Calculated properties

Measurements on ZrGeO4 (I41/a) find a highest zone-centre phonon of 802 cm⁻¹ (powder, Raman spectroscopy). We ran PET-OMAD-S (machine-learned potential) on tetragonal ZrGeO4 (I41/a, No. 88) (remark: without LO-TO splitting) and found that its highest phonon wavenumber at q = 0 (without LO–TO splitting) is 760 1/cm.

When tetragonal Al3AgAs2Te2 (P-4m2, No. 115) (-1.6% (100) biaxial strain) is calculated with DFT (r2SCAN) (remark: without LO-TO splitting), the highest phonon wavenumber at q = 0 (without LO–TO splitting) is 382 1/cm.

We ran PET-MAD-S 1.6 (machine-learned potential) on tetragonal Pt4Cu (I4/m, No. 87) (remark: without LO-TO splitting) and found that its highest phonon wavenumber at q = 0 (without LO–TO splitting) is 179 1/cm.

We ran DFT (LDA) on monoclinic SbAlPAs (Cc, No. 9) (remark: without LO-TO splitting) and found that its highest phonon wavenumber at q = 0 (without LO–TO splitting) is 393 1/cm.

We ran DFT-PBEsol on orthorhombic Ru2Ta (Cmmm, No. 65) (remark: without LO-TO splitting) and found that its highest phonon wavenumber at q = 0 (without LO–TO splitting) is 227 1/cm.

We ran hybrid DFT (HSE06) on orthorhombic Ga2Zr (Cmcm, No. 63) (remark: without LO-TO splitting) and found that its highest phonon wavenumber at q = 0 (without LO–TO splitting) is 254 1/cm.

We ran EAM (force field) on tetragonal AuTi3 (P4/mmm, No. 123) (+1% (001) biaxial strain) (remark: doubtful: it relaxed to a cell whose proportions differ from the given one's by over 8%; without LO-TO splitting) and found that its highest phonon wavenumber at q = 0 (without LO–TO splitting) is 257 1/cm.

When SnGe3C2 (P3m1) (at 7.5 GPa) is calculated with PET-MAD-S 1.6 (machine-learned potential) (remark: without LO-TO splitting), the highest phonon wavenumber at q = 0 (without LO–TO splitting) is 721 1/cm.

We ran DFT (r2SCAN) on orthorhombic Bi2SiO5 (Cmc21, No. 36) (-1.5% (100) biaxial strain) (remark: without LO-TO splitting) and found that its highest phonon wavenumber at q = 0 (without LO–TO splitting) is 1052 1/cm.

Measurements on GeO2 (P3221) find a highest zone-centre phonon of 960 cm⁻¹ (Raman). When α-quartz GeO2 (P3221) is calculated with DFT-PBEsol (remark: without LO-TO splitting), the highest phonon wavenumber at q = 0 (without LO–TO splitting) is 903 1/cm.

We ran DFT (r2SCAN) on monoclinic SnCdS2 (C2/m, No. 12) (+1.2% (001) biaxial strain) (remark: without LO-TO splitting) and found that its highest phonon wavenumber at q = 0 (without LO–TO splitting) is 244 1/cm.

We ran PET-MAD-S 1.6 (machine-learned potential) on tetragonal AuNbHf2 (P4/mmm, No. 123) (remark: without LO-TO splitting) and found that its highest phonon wavenumber at q = 0 (without LO–TO splitting) is 196 1/cm.

We ran DFT (r2SCAN) on tetragonal CdCN2 (I-4m2, No. 119) (remark: without LO-TO splitting) and found that its highest phonon wavenumber at q = 0 (without LO–TO splitting) is 2076 1/cm.

We ran MACE-MPA-0 (machine-learned potential) on tetragonal SnAuCo (I4/mmm, No. 139) (remark: without LO-TO splitting) and found that its highest phonon wavenumber at q = 0 (without LO–TO splitting) is 184 1/cm.

We ran DFT-PBEsol on tetragonal Pd2LaMg2 (I4/mmm, No. 139) (remark: without LO-TO splitting) and found that its highest phonon wavenumber at q = 0 (without LO–TO splitting) is 316 1/cm.

We ran HSEsol on rhombohedral ordered Ge0.625Si0.375 (R3m, No. 160) (+2.4% strain along [11-20], no Poisson relaxation) (remark: without LO-TO splitting) and found that its highest phonon wavenumber at q = 0 (without LO–TO splitting) is 416 1/cm.

When tetragonal RuNb5 (P4/mmm, No. 123) is calculated with DFT (r2SCAN) (remark: without LO-TO splitting), the highest phonon wavenumber at q = 0 (without LO–TO splitting) is 249 1/cm.

When Sn2SeTe (R-3m) is calculated with PET-OMAD-S (machine-learned potential) (remark: without LO-TO splitting), the highest phonon wavenumber at q = 0 (without LO–TO splitting) is 143 1/cm.

When cubic In2PtPd (Fm-3m, No. 225) is calculated with hybrid DFT (HSE06) (remark: without LO-TO splitting), the highest phonon wavenumber at q = 0 (without LO–TO splitting) is 146 1/cm.

We ran PET-OMat-S (machine-learned potential) on tetragonal CoSrSi6 (P4/mmm, No. 123) (remark: without LO-TO splitting) and found that its highest phonon wavenumber at q = 0 (without LO–TO splitting) is 436 1/cm.

We ran DFT-PBEsol on trigonal NiSrSO6 (P312, No. 149) (remark: without LO-TO splitting) and found that its highest phonon wavenumber at q = 0 (without LO–TO splitting) is 756 1/cm.

We ran hybrid DFT (HSE06) on Ti2MoAlN2 (Imm2) (remark: without LO-TO splitting) and found that its highest phonon wavenumber at q = 0 (without LO–TO splitting) is 707 1/cm.

We ran MACE-MPA-0 (machine-learned potential) on tetragonal GaHfCo2 (P4/mmm, No. 123) (-3% (001) biaxial strain) (remark: without LO-TO splitting) and found that its highest phonon wavenumber at q = 0 (without LO–TO splitting) is 196 1/cm.

We ran DFT (r2SCAN) on MgAg2SiS4 (P-42m) (remark: without LO-TO splitting) and found that its highest phonon wavenumber at q = 0 (without LO–TO splitting) is 498 1/cm.